Simulation summary

compound	symmetry	measured	functional	result
cubic Ag2MoO4	Fd-3m	optical gap 3.38 eV (the highest of five samples, the lowest being 3.30 eV, at an unstated temperature, by diffuse reflectance, on a powder), density 6.18 g/cm³	HSEsol	calculated min. direct gap 3.52 eV; bandgap calculated with spin–orbit coupling (SOC) 3.43 eV; crystal density 6.34 g/cm^3
triclinic SnP2O7	P-1	-	HSE06	calculated min. direct gap 6.43 eV; bandgap calculated with spin–orbit coupling (SOC) 6.36 eV
tetragonal Zn4PS2Cl	I-4	-	HSE06	calculated min. direct gap 2.97 eV; crystal density 3.85 g/cm^3
monoclinic Be3Si3B2N8	Pc	-	HSE06	calculated min. direct gap 6.62 eV; crystal density 3.34 g/cm^3; energy above the lowest-energy combination of other phases 102 meV/atom
monoclinic LaYI4Br2	C2	-	HSE06	calculated min. direct gap 4.40 eV; crystal density 3.65 g/cm^3; energy above the lowest-energy combination of other phases 16 meV/atom
trigonal BaBi2O6	P-31m	optical gap 1.93 eV (diffuse reflectance), band gap 1.93 eV (PbSb2O6 type)	HSE06	calculated min. direct gap 2.86 eV; bandgap calculated with spin–orbit coupling (SOC) 2.85 eV
cubic Y3ScO6	Ia-3	-	HSE06	calculated min. direct gap 5.36 eV; bandgap calculated with spin–orbit coupling (SOC) 5.35 eV
Li2ZnGeO4	Pc	-	HSE06	calculated min. direct gap 5.09 eV; bandgap calculated with spin–orbit coupling (SOC) 5.09 eV